Calculations on NaCl-type CsBr with LDA (remark: without LO-TO splitting) yield an ω_max(Γ) of 84 cm-1. In experiments on CsBr (Pm-3m), the highest zone-centre phonon is 76.39 cm⁻¹ (measured phonon dispersion). With PBEsol, we obtain for zinc blende ZnS (+2% equibiaxial strain in (001)) a V/N of 19.4 A^3/atom. In experiments on unstrained ZnS (F-43m), the volume is 19.84 Å³/atom (diffraction). With PBEsol, we obtain for Cs2NaBiCl6 (Fm-3m) a V/N of 31.5 A^3/atom. In experiments on it, the volume is 31.87 Å³/atom (298 K, diffraction). Calculations on rock salt LaP with PET-OMAD-S (machine-learned potential) yield a Voigt–Reuss–Hill shear modulus of 20.15 GPa, an isotropic Young's modulus in the Voigt–Reuss–Hill (VRH) scheme of 54.98 GPa, a single-crystal elastic constant C11 of 151.6 GPa, a single-crystal elastic constant C12 of 25.66 GPa, a single-crystal elastic constant C44 of 7.02 GPa and a νH of 0.364. Calculations on D022 Al₃Ta with PBEsol yield a single-crystal elastic constant C13 of 59.30 GPa, a single-crystal elastic constant C33 of 290.4 GPa, a single-crystal elastic constant C44 of 109.8 GPa, a νH of 0.188, a vL (polycrystal) of 6.398 km/s and a transverse elastic wave velocity in the polycrystal of 3.964 km/s. With PET-OMAD-S (machine-learned potential), we obtain for B₄AsN₃ (P4̄3m, #215) a Voigt–Reuss–Hill shear modulus of 206.2 GPa, an isotropic Young's modulus in the Voigt–Reuss–Hill (VRH) scheme of 490.9 GPa, a highest zone-center phonon frequency of the computed cell of 1126 cm-1, a ΔE_mix vs. F4̄3m BN and F4̄3m BAs of 669.5 meV atom⁻¹, a νH of 0.190 and a Vickers hardness predicted by an empirical model of 31.14 GPa. With PBEsol, we obtain for merenskyite (PdTe₂) (+1.2% equibiaxial strain in (0001)) an intrinsic resistivity at 300 K of 18.5 uOhm cm. In experiments on unstrained PdTe2 (P-3m1), the resistivity is 23 μΩ cm (single crystal, 295 K, electrical transport). Calculations on AlN (-1% equibiaxial strain in (0001)) with GW (G₀W₀@PBEsol) yield a calculated energy band gap of 6.01 eV. When unstrained AlN (wurtzite, P63mc) is measured, the band gap is 6.0 eV (300 K).